First-principles data

At the HSE06+D3 level, the copper tin bromide Cu2SnBr6 (#148) (pressurized to 2 GPa) shows a theoretical band gap of 1.69 eV.
According to AM05, the tungsten vanadium nitride W3VN4 (#156) has a theoretical band gap of 0.00 eV.
According to AM05, the strontium lutetium tungsten oxide Sr2LuWO6 (#12) (sheared by +6.75% between the [100] and [010] axes) has a theoretical band gap of 0.00 eV.
According to hybrid DFT (HSE06), TlCdInI3Br3 (#1) has a theoretical band gap of 2.87 eV.
According to GW (G0W0 from PBEsol), K2TiCl2I4 (#12) (cell parameters taken from K2HfCl2I4) has a theoretical band gap of 2.69 eV.
According to evGW0@r²SCAN, the yttrium copper tungsten oxide YCuW2O8 (#2) has a theoretical band gap of 2.58 eV.
According to PBEsol+DMFT, the cobalt iron silicide Co2FeSi (#225) (-1.2% [001] uniaxial strain) has a theoretical band gap of 0.00 eV.
According to hybrid DFT (HSE06), AlBN2 (#26) (pressurized to 2 GPa) has a theoretical band gap of 5.56 eV.
At the WC level, the Ru-Sn compound RuSn (#194) shows a theoretical band gap of 0.00 eV.
According to hybrid DFT (HSE06), ThCr2Si2-type LaNi2As2 (under biaxial strain of +0.75% in the (001) plane) has a theoretical band gap of 0.00 eV.
According to rSCAN, TiTaWCu (F-43m) has a theoretical band gap of 0.00 eV.
According to r²SCAN+D3(BJ)-ATM, BaAl2Se2Te2 (Cccm) has a theoretical band gap of 2.52 eV.
At the hybrid DFT (HSE06) level, Pb3STe2 (#44) (cell parameters taken from Hg3STe2) (remark: doubtful: the cells may differ in a second way, such as a distortion that only some of them made, so their differences needn't come from the stated change) shows a theoretical band gap of 0.25 eV.
According to DFT-LDA, the Mo-Nb-Rh compound Mo5NbRh2 (#115) has a theoretical band gap of 0.00 eV.
According to WC, Pb2SnSSe2 (P-3m1) (-2% biaxial strain in the (10-10) plane) has a theoretical band gap of 0.00 eV.
According to DFT (PBEsol), KLi6PO6 (#166) has a theoretical band gap of 3.94 eV.
According to hybrid DFT (HSE06), Ga2AlPTe3 (#8) has a theoretical band gap of 0.82 eV.
According to DFT-LDA, HfSn3S7Se (#160) has a theoretical band gap of 0.41 eV.
At the DFT (PBEsol) level, In3Al2GaSb6 (P31m) (remark: doubtful: the gap is so narrow that the bands may be crossed or inverted) shows a theoretical band gap of 0.10 eV.
According to DFT (PBEsol), Zr5Sn (Cmmm) has a theoretical band gap of 0.00 eV.
According to DD-RSH-CAM, Cs2ZrBr5I (I4mm) (-1.6% biaxial strain in the (100) plane) has a theoretical band gap of 4.59 eV.
According to rev-vdW-DF2, TeSe2 (#12) (remark: doubtful: it relaxed to a cell whose proportions differ from the given one's by over 8%) has a theoretical band gap of 0.03 eV.
At the r²SCAN+SOC level, La2CuAgPt4Zn4 (#10) shows a theoretical band gap of 0.00 eV.
According to hybrid DFT (HSE06), the calcium gallium arsenide CaGa2As2 (#166) has a theoretical band gap of 0.40 eV.
At the BEEF-vdW level, the manganese gallium germanide MnGaGe (#129) (-0.8% [100] uniaxial strain) shows a theoretical band gap of 0.00 eV.
According to HSEsol, the scandium aluminum silicide Sc2AlSi2 (#71) has a theoretical band gap of 0.00 eV.
According to hybrid DFT (HSE06), the Sc-Rh-Ga-Al compound ScRhGaAl4 (#123) has a theoretical band gap of 0.00 eV.
At the HSE12s level, Hf2TiSb (P4/mmm) shows a theoretical band gap of 0.00 eV.
According to hybrid DFT (HSE06), the sodium thallium indium bromide Na2TlInBr4 (#10) (+3% uniaxial deformation along [100], cell otherwise fixed) has a theoretical band gap of 3.37 eV.
At the CAM-B3LYP level, Cs2Li4Br5Cl (I-42m) (+3.6% shear strain between [100] and [001]) shows a theoretical band gap of 8.84 eV.
At the TPSSh level, BeCdSi2As4 (#82) (-0.75% [001] uniaxial strain) shows a theoretical band gap of 1.75 eV.
At the vdW-DF-C09 level, gamma-Si3N4 (Fd-3m) (+4.5% uniaxial strain along [111]) shows a theoretical band gap of 2.87 eV. Experiment gives unstrained Si3N4 (cubic spinel, Fd-3m) a band gap of 4.8 eV (powder, soft X-ray absorption and emission spectroscopy).